DFT results

Li3Mg2 in C2/m, no. 12
functional: PBE
theoretical band gap: 0.00 eV

cubic rubidium calcium fluoride, Ra-on-Rb substitution, 1 of 7 replaced
functional: r2SCAN
lattice constant a: 4.491 Å
mean distance from the doped site to its 12 nearest neighbours: 3.001 Å
change in volume per atom: 2.135 %

rhombohedral bismuth triiodide in R-3, no. 148, ultrathin sheet, number of layers: 2
functional: LAK
theoretical smallest direct gap: 2.938 eV
measured: bulk BiI3 (R-3): smallest direct gap = 1.96 eV (single crystal, spectroscopic ellipsometry)

HfNb3Al2C2 in P3m1, no. 156, neutral Nb-on-Hf antisite, pure-element reservoirs, 32-atom supercell
functional: SevenNet-0 (machine-learned potential)
formation energy: 0.23 eV

InGaAl2O6 in R3, no. 146, neutral Al-on-Ga antisite, 40 atoms/cell
functional: HSE06@PBE
theoretical widest gap near the Fermi level: 5.008 eV
theoretical gap between filled and empty levels: 5.008 eV

niobium disulfide (NbS2), neutral vacant S site in a sheet, 36 atoms/cell
functional: PBE
work function: 5.86 eV

silver iodide (AgI) in F-43m, no. 216
functional: PBEsol
remark: doubtful
mean electronic relative permittivity: 5.551
long-wavelength refractive index (mean over directions): 2.356
measured: electronic permittivity = 4.72 (zinc blende), refractive index = 2.22 (sphalerite, at 589 nm)

Hg2PBr in R3m, (11-20) surface, 4.3 Å film
functional: PBE
ionization potential: 5.83 eV

RhPb2 in I4/mcm, (101) surface, 6.6 Å film
functional: RPBE
remark: doubtful: it includes the strain energy of another functional's geometry
surface energy: 0.40 J/m²

TiSi in Cmmm, V substituting for Ti, under +1.2% of biaxial strain in the (100) plane, 1 in 16
functional: PBEsol
lattice constant a: 3.547 Å
lattice constant b: 4.176 Å
lattice constant c: 3.831 Å
mean distance from the doped site to its 12 nearest neighbours: 2.696 Å
change in volume per atom: -0.657 %

In3PAsSb in P3m1, no. 156, (11-20) facet, 6.5-Å-thick slab
functional: PBE+D3(BJ)
ionization potential: 4.83 eV

Ge2BiSb3Te8 in Pm, sheet, 1 layer
functional: HSE06@PBE
theoretical smallest direct gap: 0.904 eV

hcp yttrium in P63/mmc, no. 194, (10-11) facet, 5.4-Å-thick slab
functional: vdW-DF-C09
density of states within about 0.2 eV of the Fermi level: 2.229 states/eV per atom

Al2NP in R3m
functional: PET-OMat-S (machine-learned potential)
bulk modulus: 110 GPa

Al6As2PSb3 in Cm, no. 8
functional: PET-MAD-S 1.6+D3(BJ) (machine-learned potential)
shear modulus (Hill average): 32.50 GPa
Young's modulus (Hill average): 82.86 GPa
highest zone-centre vibration of the computed cell: 400.1 cm⁻¹
energy of mixing from Al2AsSb and Al2PSb in the R3m structure: -0.727 meV/atom

WMoTe4 in Cm, no. 8, ultrathin sheet, number of layers: 3
functional: PBE+D3(BJ)
cleavage energy: 0.61 J/m²